Calculated properties

When niningerite (MgS) (temperature: 300) is calculated with DFT-HSE06, the κL along c at 300 K (HSE06, phonon BTE) is 15.70 W m⁻¹ K⁻¹.

We ran DFT-HSE06 on Sr4(CN2)N2 (space group Pnma, #62) (temperature: 300) and found that its κL along c at 300 K (HSE06, phonon BTE) is 0.71 W m⁻¹ K⁻¹.

When TaBO4 (space group I4_1/amd, #141) (temperature: 300) is calculated with DFT-HSE06, the κL along c at 300 K (HSE06, phonon BTE) is 55.93 W m⁻¹ K⁻¹.

We ran DFT-HSE06 on BeB2C2 (space group Pmmn) (temperature: 300) and found that its κL along c at 300 K (HSE06, phonon BTE) is 182.52 W m⁻¹ K⁻¹.

When Be4WO7 (space group F-43m) (temperature: 300) is calculated with DFT-HSE06, the κL along c at 300 K (HSE06, phonon BTE) is 39.95 W m⁻¹ K⁻¹.

We ran DFT-HSE06 on ZnGa2O4 spinel (temperature: 300, grain: 10) and found that its κL along c at 300 K (HSE06, phonon BTE) is 23.42 W m⁻¹ K⁻¹. Experimentally, it has a thermal conductivity of 19.46 W/(m K) (polycrystal, 295 K).

When YNbN2 (space group P6_3/mmc, #194) (temperature: 300) is calculated with DFT-HSE06, the κL along c at 300 K (HSE06, phonon BTE) is 64.27 W m⁻¹ K⁻¹.

When Cd2SiO5 (space group Imm2, #44) (temperature: 300) is calculated with DFT-HSE06, the κL along c at 300 K (HSE06, phonon BTE) is 2.73 W m⁻¹ K⁻¹.

When Ga2AlN3 (space group Imm2, #44) (temperature: 300) is calculated with DFT-HSE06, the κL along c at 300 K (HSE06, phonon BTE) is 118.30 W m⁻¹ K⁻¹.

When SrPbO2 (space group P2_1/m, #11) (temperature: 300) is calculated with HSE06+D3, the κL along c at 300 K (HSE06, phonon BTE) is 1.64 W m⁻¹ K⁻¹.

We ran DFT-HSE06 on AgZn2GaS4 (space group Pmn2_1, #31) (temperature: 300) and found that its κL along c at 300 K (HSE06, phonon BTE) is 5.42 W m⁻¹ K⁻¹.

We ran DFT-HSE06 on SrPt3O6 (space group Cmmm, #65) (temperature: 300) and found that its κL along c at 300 K (HSE06, phonon BTE) is 58.59 W m⁻¹ K⁻¹.

When ordered Cd0.8Zn0.2Te (space group I-4, #82) (temperature: 300, grain: 20) is calculated with DFT-HSE06, the κL along c at 300 K (HSE06, phonon BTE) is 4.89 W m⁻¹ K⁻¹.

When ordered chalcopyrite ZnSnP2 (temperature: 300) is calculated with DFT-HSE06, the κL along c at 300 K (HSE06, phonon BTE) is 38.86 W m⁻¹ K⁻¹. In the lab, it shows a thermal conductivity of 4.2 W/(m K) (polycrystal, 300 K, flash thermal diffusivity).

We ran DFT-HSE06 on CuInTe2 (space group I-42d, #122) (temperature: 300) and found that its κL along c at 300 K (HSE06, phonon BTE) is 7.01 W m⁻¹ K⁻¹. As measured, it has a thermal conductivity of 4.9 W/(m K) (chalcopyrite, 300 K).

When BaTa2O6 (space group P-31m) (temperature: 300) is calculated with DFT-HSE06, the κL along c at 300 K (HSE06, phonon BTE) is 1.82 W m⁻¹ K⁻¹.

We ran DFT-HSE06 on Ti(SeO3)2 (space group P2_1/c, #14) (temperature: 300, grain: 50) and found that its κL along c at 300 K (HSE06, phonon BTE) is 2.65 W m⁻¹ K⁻¹ and its bulk-normalised phonon thermal conductivity κph/κph,bulk at grain size d = 50 nm and T = 300 K (HSE06) is 76.7 %.

We ran DFT-HSE06 on stannite-type Cu2ZnSiTe4 (temperature: 300) and found that its κL along c at 300 K (HSE06, phonon BTE) is 6.10 W m⁻¹ K⁻¹.

When Cu2ZnSnTe2Se2 (space group C2, #5) (temperature: 300) is calculated with DFT-HSE06, the κL along c at 300 K (HSE06, phonon BTE) is 5.59 W m⁻¹ K⁻¹.

When B6As (space group R-3m, #166) (temperature: 300) is calculated with DFT-HSE06, the κL along c at 300 K (HSE06, phonon BTE) is 132.22 W m⁻¹ K⁻¹. Experiment gives B6As (R-3m) a thermal conductivity of 1.2 W/(cm K) (boron carbide type, rhombohedral, 300 K, crystal orientation not reported).

When Ag2MgSiTe4 (space group I-42m, #121) (temperature: 300) is calculated with DFT-HSE06, the κL along c at 300 K (HSE06, phonon BTE) is 1.17 W m⁻¹ K⁻¹.

When Sr3GaP3 (space group Cmce) (temperature: 300) is calculated with DFT-HSE06, the κL along c at 300 K (HSE06, phonon BTE) is 2.49 W m⁻¹ K⁻¹.

When YBiTe3 (space group R3m, #160) (temperature: 300) is calculated with HSE06+D3, the κL along c at 300 K (HSE06, phonon BTE) is 1.80 W m⁻¹ K⁻¹.

When CuGeAsS (space group Pmn2_1, #31) (temperature: 300) is calculated with DFT-HSE06, the κL along c at 300 K (HSE06, phonon BTE) is 8.26 W m⁻¹ K⁻¹.